Sc3Ni4Si4 (Immm)
functional: PBE
total magnetic moment per atom: 0.00 μ_B/atom

Nb2CCl2 (R-3m)
functional: r²SCAN+rVV10
total magnetic moment per atom: 0.00 μ_B/atom

SrHgSi (P63/mmc)
functional: r²SCAN+rVV10
total magnetic moment per atom: 0.00 μ_B/atom

rock-salt caesium fluoride
functional: r2SCAN
high-frequency dielectric constant ε_∞ (r2SCAN): 2.31
observed: electronic permittivity = 2.16 (293 K)

NiFeO(AsO4) (C2/c)
functional: HSE06
formation energy from the elements: -1.49 eV/atom

AgCuS2 (#122)
functional: r²SCAN+rVV10
atomic volume: 19.4 A^3/atom

LuTiBi (#139)
functional: r2SCAN
total magnetic moment per atom: 0.00 μ_B/atom

LiYbAs (#194)
functional: r2SCAN
formation energy from the elements: -1.17 eV/atom

dinickel trioxide (Ni2O3) (#12)
functional: r²SCAN+U
density ρ: 5.87 g/cc
electronic DOS g(E_F): 0.27 per eV per atom
observed: Ni2O3 (phase not stated): density = 4.83 g/cm³

LiNi2F6 (#149)
functional: r²SCAN+U
max. atomic moment: 2.22 Bohr magnetons
J_s: 0.60 T

TlScZrS6 (#12)
functional: HSE06
theoretical smallest direct gap: 1.87 eV

zircon-type dysprosium orthoarsenate
functional: PBE
remark: 4f moments left out
total magnetic moment per atom: 0.00 μ_B/atom